First-principles data

| Compound | Symmetry | System | measured | Method | Remark | Theoretical E_gap [eV] |
|---|---|---|---|---|---|---|
| strontium chloride | P6_3/mmc | - | SrCl2 (Fm-3m): band gap 7.5 eV (Cl K and L2) | evGW0@r²SCAN | - | 6.57 |
| Au4Co4W | Cm | on the lattice of WCo4Rh4 | - | hybrid DFT (HSE06) | - | 0.00 |
| InB3N2P2 | Pmm2 | -3% biaxial strain in the (010) plane | - | AK13 | - | 0.00 |
| Pb2SnFeO6 | R3 | - | - | rVV10 | - | 0.00 |
| MAX-phase GaV2C | - | +2.4% biaxial strain in the (10-10) plane | - | DFT (r2SCAN) | - | 0.00 |
| argon | R-3m | - | Ar (solid, Fm-3m): band gap 14.16 eV (4.2 K, exciton absorption series limit) | WC | - | 8.79 |
| silicon tetrabromide | C2/c | at 8 GPa | - | GW (G0W0 from HSE06) | - | 6.38 |
| CuGdSi | P6_3/mmc | -3% biaxial strain in the (10-10) plane | - | LDA+U+SOC | - | 0.00 |
| CrMoSb4 | Cm | -1.2% biaxial strain in the (001) plane | - | hybrid DFT (HSE06) | - | 0.00 |
| ludlockite Fe4PbAs10O22 | - | -1% biaxial strain in the (001) plane | - | DFT (r2SCAN) | not the ground state | 0.99 |
| Cd3Sn2CaO6 | P4mm | - | - | HSE06+D3(BJ) | - | 0.00 |
| Ag2SiTe3 | Imm2 | +1.5% uniaxial strain along [100] | - | DFT (r2SCAN) | - | 0.00 |
| AgAlSe2 | P42/m | - | AgAlSe2 (I-42d): band gap 2.55 eV | hybrid DFT (HSE06) | - | 3.61 |
| L12 GaFe3 | Pm-3m | -0.75% uniaxial strain along [111] | - | HISS | - | 0.00 |
| Mn2Rh3Sb | P-3m1 | +3% biaxial strain in the (0001) plane | - | DFT (r2SCAN) | - | 0.00 |
| ordered Mo0.5W0.5B2 | R-3m | R-3m order with 14% unlike pairs | - | DFT (PBEsol) | - | 0.00 |
| Fe3RuTi4 | I4/mmm | at 4 GPa | - | DFT (PBEsol) | - | 0.00 |
| WHf3N6 | Cmc2_1 | - | - | hybrid DFT (HSE06) | - | 2.66 |
| Bi2SnCu | I-42d | - | - | hybrid DFT (HSE06) | - | 0.00 |
| gallium oxide | Pnma | - | Ga2O3 (C2/m): band gap 4.9 eV (direct) | EV93 | - | 1.91 |
| SnCdNa2SSe3 | Cm | - | - | hybrid DFT (HSE06) | - | 1.93 |
| RuZrSi | Pnma | +1.2% uniaxial strain along [001] | unstrained RuZrSi (Fe2P type, P-62m): band gap 0 eV (a metal, no gap) | hybrid DFT (HSE06) | - | 0.00 |
| In2F3 | C2/m | +0.75% biaxial strain in the (001) plane | - | hybrid DFT (HSE06) | - | 2.08 |
| Hf3Ru4Ge4 | Immm | - | - | DFT (PBEsol) | - | 0.00 |
| Ti6P3Se4S2 | C2/m | on the lattice of Hf6P3Se4S2 | - | rev-vdW-DF2 | - | 0.00 |
| Al3B3N3SbP2 | P31m | +1.5% biaxial strain in the (0001) plane, other dimensions held | - | hybrid DFT (HSE06) | - | 1.23 |
| Cd2ZrSb | I-4m2 | on the lattice of ZrZn2Sb | - | DFT (r2SCAN) | - | 0.00 |
| TiCaN2 | Pmmn | - | - | hybrid DFT (HSE06) | - | 1.83 |
| Ca2SOCl2 | C2 | - | - | HSE06+D3 | - | 3.49 |
| Ru2Ta3CN4 | P3m1 | - | - | r²SCAN+SOC | - | 0.00 |
| rubidium manganese trichloride | P4/mbm | spins parallel | - | hybrid DFT (HSE06) | - | 3.65 |
| Co3AgAl4 | P3m1 | on the lattice of Co3CuAl4 | - | DFT (PBEsol) | - | 0.00 |